Computed values

rhombohedral Ba2AgO2I [R-3m, rhombohedral] / GGA-PBEsol / Hill-averaged shear modulus GH 14.00 GPa / VRH-averaged elastic modulus E 37.95 GPa / elastic modulus C11 66.28 GPa / elastic modulus C12 36.26 GPa / elastic modulus C13 29.79 GPa
cubic CaGeO3 perovskite / DFT-LDA / theoretical bandgap energy 0.63 eV
LaTi2SnC [P4/mmm] / PET-OMat-S (machine-learned potential) / elastic modulus C44 25.11 GPa / νH 0.284 / longitudinal sound velocity vl (polycrystalline) 5.039 km/s / transverse wave speed cT in a polycrystalline solid 2.769 km/s / Debye characteristic temperature from elastic data 338.7 K
HfNbCu [P4/nmm] / r²SCAN / intrinsic resistivity at 300 K 26.3 micro-ohm cm
SiCl3 [R-3], at 2 GPa / r2SCAN+D3(BJ) (remark: without LO-TO splitting) / highest optical phonon frequency at Γ 635 1/cm
monoclinic ZrTiS4Br4 [C2, monoclinic] / rVV10 (remark: doubtful) / effective mass of electrons 2.23 mₑ
tetragonal HfNb2O4 [I41/amd, tetragonal] / HSE (remark: doubtful: this method may have relaxed the cell to another structure than the given one) / volume per atom 11.0 Å^3/atom
Rh5Mg [Cmmm] / HSE12 / average DOS within approximately ±0.2 eV of the Fermi level 0.731 states/eV per atom
tetragonal ZrIn2Zn [I4/mmm, tetragonal] / GGA-PBEsol / average DOS within approximately ±0.2 eV of the Fermi level 0.690 states/eV per atom / mean Fermi velocity ⟨vF⟩ 4.704 10⁵ m/s / Hill-averaged shear modulus GH 53.41 GPa / VRH-averaged elastic modulus E 134.3 GPa / elastic modulus C11 144.5 GPa / elastic modulus C12 85.26 GPa
rhombohedral Hg5Sn3Se8 [R-3m, rhombohedral] / vdW-DF-cx / theoretical bandgap energy 0.00 eV
TiNi [Pmma], on the lattice of TiPd / HSE / average DOS within approximately ±0.2 eV of the Fermi level 0.724 states/eV per atom / mean Fermi velocity ⟨vF⟩ 2.793 10⁵ m/s
monoclinic Cd2HgZnSe4 [Cm, monoclinic], +1.6% biaxial strain in the (001) plane / HSE / volume per atom 27.9 Å^3/atom
orthorhombic Y2AgGe [Amm2, orthorhombic] / r2SCAN-L / average DOS within approximately ±0.2 eV of the Fermi level 0.649 states/eV per atom / mean Fermi velocity ⟨vF⟩ 2.755 10⁵ m/s
monoclinic Ga5P3As2 [Cm, monoclinic] / r²SCAN (remark: without LO-TO splitting) / highest optical phonon frequency at Γ 373 1/cm
orthorhombic La2Au3Ga [Pmm2, orthorhombic], on the lattice of Sr2Au3Ga / r²SCAN (remark: without LO-TO splitting) / highest optical phonon frequency at Γ 197 1/cm
tetragonal BaFe2Si2N [I4/mmm, tetragonal] / MACE-MPA-0 (machine-learned potential) / formation energy -0.45 eV atom⁻¹
hexagonal ZrAgAl [P-6m2, hexagonal], +1.5% uniaxial strain along [0001] / SOGGA (remark: without LO-TO splitting) / highest optical phonon frequency at Γ 322 1/cm
LaScNi2Sn2 [P-3m1] / r2SCAN+SOC / average DOS within approximately ±0.2 eV of the Fermi level 0.428 states/eV per atom
tetragonal Pd5PtCu2 [I4/mmm, tetragonal] / r²SCAN / average DOS within approximately ±0.4 eV of the Fermi level 1.217 states/eV per atom / largest normal-mode wavenumber at the simulation cell's Brillouin-zone center 230.9 1/cm / enthalpy of mixing ΔH_mix from the P4/mmm end members Pt3Cu and Pd3Cu -5.426 meV/atom
orthorhombic ZrGeO4 [Cmmm, orthorhombic], -2.25% uniaxial strain along [100], other dimensions held / DD-r2SCANH / theoretical lowest direct bandgap 3.973 eV
AgCaScF6 [P3] / vdW-DF2 (remark: without LO-TO splitting) / highest optical phonon frequency at Γ 411 1/cm
trigonal PbCd2SSe2 [P-3m1, trigonal] / GGA-PBEsol / volume per atom 23.3 Å^3/atom
cubic Ba2CuIn [Fm-3m, cubic] / SCAN+rVV10 / formation energy -0.19 eV atom⁻¹
triclinic RbCdPBr3Cl3 [P1, triclinic] / PET-OMAD-S (machine-learned potential) / volume per atom 33.0 Å^3/atom
tetragonal Pt2Ag2Zn [I4/mmm, tetragonal] / LAK (remark: doubtful: it includes the strain energy of another functional's geometry) / formation energy -0.26 eV atom⁻¹
KRbZnSnTe4 [I222] / r²SCAN / mass density 4.865 g/cc / mean distance to the closest neighbouring atom 2.944 angstrom / lattice parameter a 7.196 angstrom / cell parameter along the b axis 8.806 angstrom / c-axis length 8.823 angstrom / mean separation ⟨d⟩ between rubidium and its 10 closest neighbors 3.717 angstrom
Ta4Mo3 [I4/mmm] / MACE-MPA-0 (machine-learned potential) / volume per atom 17.0 Å^3/atom
zinc-blende CdTe [F-43m, cubic], +0.8% uniaxial strain along [110] / HSE / volume per atom 35.4 Å^3/atom [experimental value: unstrained CdTe (F-43m): volume = 34.01 Å³/atom (diffraction)]
monoclinic MoP2 [C2/m, monoclinic] / GGA-PBEsol / average DOS within approximately ±0.2 eV of the Fermi level 0.219 states/eV per atom / Hill-averaged shear modulus GH 126.5 GPa / VRH-averaged elastic modulus E 312.3 GPa / νH 0.234 / longitudinal sound velocity vl (polycrystalline) 7.719 km/s / transverse wave speed cT in a polycrystalline solid 4.549 km/s
tetragonal SrPtSn [P4/nmm, tetragonal] / SevenNet-l3i5 (machine-learned potential) (remark: without LO-TO splitting) / highest optical phonon frequency at Γ 148 1/cm
tetragonal Y4InZn [P4/mmm, tetragonal] / rSCAN (remark: doubtful: it includes the strain energy of another functional's geometry) / formation energy -0.33 eV atom⁻¹
triclinic Ag2Zn2In2TeSe5 [P1, triclinic] / r2SCAN+D4+SOC / effective mass of electrons 0.07 mₑ